DFT results

At the PW91 level, TaW (Cmmm) (+2% uniaxial strain along [010]) shows a near-Fermi-level density of states (DOS, window half-width ≈ 0.2 eV) of 0.735 states/eV per atom and an avg. Fermi velocity v_F of 6.525 10⁵ m/s. According to LAK, Zr2AlC MAX phase (No. 194) (+1% [0001] uniaxial strain) has a near-Fermi-level density of states (DOS, window half-width ≈ 0.2 eV) of 0.303 states/eV per atom. According to GGA-PBE, Ta2WMo2C5 (No. 156) (+3% biaxial (0001) strain at constant perpendicular cell length) has a near-Fermi-level density of states (DOS, window half-width ≈ 0.2 eV) of 0.432 states/eV per atom. At the GGA-PBE level, TiIrO3 (No. 161) shows a near-Fermi-level density of states (DOS, window half-width ≈ 0.2 eV) of 0.912 states/eV per atom. According to GGA-PBEsol, CaTiNP (No. 160) (using the CaHfNP cell parameters) has a near-Fermi-level density of states (DOS, window half-width ≈ 0.2 eV) of 0.220 states/eV per atom and an avg. Fermi velocity v_F of 4.469 10⁵ m/s. According to GGA-PBEsol, VO2 (P42/mnm) (on the lattice of SnO2) has a near-Fermi-level density of states (DOS, window half-width ≈ 0.2 eV) of 1.086 states/eV per atom, a spin polarization around the Fermi energy of 100 % and a max. atomic spin moment m_s of 1.191 Bohr magnetons. According to GGA-PBE, Sn2Ge3Si3 (No. 8) has a near-Fermi-level density of states (DOS, window half-width ≈ 0.2 eV) of 0.037 states/eV per atom. At the PBE+D3(BJ) level, CdSn2ZnO4 (No. 25) (at 9 GPa) shows a near-Fermi-level density of states (DOS, window half-width ≈ 0.2 eV) of 0.110 states/eV per atom. At the GGA-PBEsol level, PtPdGeSi (No. 31) (using the PtNiGeSi cell parameters) shows a near-Fermi-level density of states (DOS, window half-width ≈ 0.2 eV) of 0.211 states/eV per atom. At the PBE+U level, Li2CoMnO4 (No. 119) shows a near-Fermi-level density of states (DOS, window half-width ≈ 0.2 eV) of 0.330 states/eV per atom, a spin polarization around the Fermi energy of -76.65 % and a max. atomic spin moment m_s of 3.637 Bohr magnetons. According to rSCAN, orthorhombic chromium monoboride has a near-Fermi-level density of states (DOS, window half-width ≈ 0.2 eV) of 0.615 states/eV per atom and an avg. Fermi velocity v_F of 3.545 10⁵ m/s. According to TPSS, AlTa (No. 156) has a near-Fermi-level density of states (DOS, window half-width ≈ 0.2 eV) of 0.718 states/eV per atom. According to DFT-LDA, L10 iron platinum (+1.6% biaxial (001) strain at constant perpendicular cell length) has a near-Fermi-level density of states (DOS, window half-width ≈ 0.2 eV) of 0.744 states/eV per atom, an avg. Fermi velocity v_F of 4.461 10⁵ m/s, a spin polarization around the Fermi energy of -42.07 % and a max. atomic spin moment m_s of 2.911 Bohr magnetons. In the lab, FePt (P4/mmm) shows an ordered moment of 2.8 μB (for Fe, by neutron diffraction, on a bulk sample). According to DFT-LDA, HfSeTe (No. 187) has a near-Fermi-level density of states (DOS, window half-width ≈ 0.2 eV) of 0.363 states/eV per atom. At the GGA-PBEsol level, cubic Laves phase ZrMo2 (-0.8% [110] uniaxial strain) shows a near-Fermi-level density of states (DOS, window half-width ≈ 0.2 eV) of 0.543 states/eV per atom, a strain energy E_s of 0.684 meV per atom and a uniaxial normal stress (compression negative) of -1.440 GPa. At the GGA-PBEsol level, Cs2AuBiBr6 (No. 123) (at 2 GPa) (remark: doubtful) shows a near-Fermi-level density of states (DOS, window half-width ≈ 0.2 eV) of 0.150 states/eV per atom. At the vdW-DF-C09 level, WSSe (P2/m) shows a near-Fermi-level density of states (DOS, window half-width ≈ 0.2 eV) of 0.391 states/eV per atom. At the WC level, Zr2InC (No. 194) (using the Ti2InC cell parameters) shows a near-Fermi-level density of states (DOS, window half-width ≈ 0.2 eV) of 0.347 states/eV per atom. At the GGA-PBEsol level, FeCo3PtNi3 (No. 115) shows a near-Fermi-level density of states (DOS, window half-width ≈ 0.2 eV) of 1.025 states/eV per atom, a spin polarization around the Fermi energy of -61.99 % and a max. atomic spin moment m_s of 2.666 Bohr magnetons. At the WC level, body-centered tetragonal indium metal (at 2 GPa) shows a near-Fermi-level density of states (DOS, window half-width ≈ 0.2 eV) of 0.425 states/eV per atom, an avg. Fermi velocity v_F of 15.71 10⁵ m/s, a ħω_p (directional average) of 11.13 eV, an intraband plasma frequency ω_p (E ∥ ab) of 11.35 eV, a c-axis unscreened plasma energy of 10.67 eV and a bulk resistivity × MFP, directional mean of 6.739 10⁻¹⁶ Ω m². In the lab, In (I4/mmm) at ambient pressure shows a plasma energy of 10.9 eV (unrestricted Drude plus two-Lorentz fit). According to r2SCAN meta-GGA, Hf2ZrNbN4 (No. 65) (-4.5% [001] uniaxial strain) has a near-Fermi-level density of states (DOS, window half-width ≈ 0.2 eV) of 0.332 states/eV per atom, a strain energy E_s of 28.80 meV per atom and a uniaxial normal stress (compression negative) of -17.96 GPa. At the DFT-LDA level, MnSiSb2 (No. 156) (+3% equibiaxial strain in (0001)) shows a near-Fermi-level density of states (DOS, window half-width ≈ 0.2 eV) of 0.576 states/eV per atom, an avg. Fermi velocity v_F of 3.666 10⁵ m/s, a spin polarization around the Fermi energy of -37.46 %, a max. atomic spin moment m_s of 3.223 Bohr magnetons, a strain energy E_s of 8.578 meV per atom and an average in-plane stress (tensile positive) of 1.735 GPa. At the DFT-LDA level, SnSi3C2Ge2 (No. 25) (+3% equibiaxial strain in (001)) shows a near-Fermi-level density of states (DOS, window half-width ≈ 0.2 eV) of 0.243 states/eV per atom. According to r2SCAN meta-GGA, a sheet of ReMoTe4 has a near-Fermi-level density of states (DOS, window half-width ≈ 0.2 eV) of 0.334 states/eV per atom.